Computed values

## Zr3Cu3O [Fd-3m], F_i defect
r2SCAN results
single-atom fluorine binding energy in the host: 4.19 eV
volume change on inserting one F atom: 2.7 Å^3
total magnetic moment of the cell with one extra F atom relative to the pristine cell: 0.00 μ_B

## 3R β-CuSCN [R3m]
HSE06 results
theoretical band gap: 3.42 eV
observed: band gap = 3.6 eV (beta, hexagonal (rhombohedral), powder, UV-visible absorption)

## Ba2Cu2Cd2S5(10-1) surface [C2/m]
r2SCAN results
ionisation energy: 4.47 eV

## Cr2NbO6 [P42/mnm]
r²SCAN+U results
elastic shear modulus: 111 GPa
elastic modulus (E): 287 GPa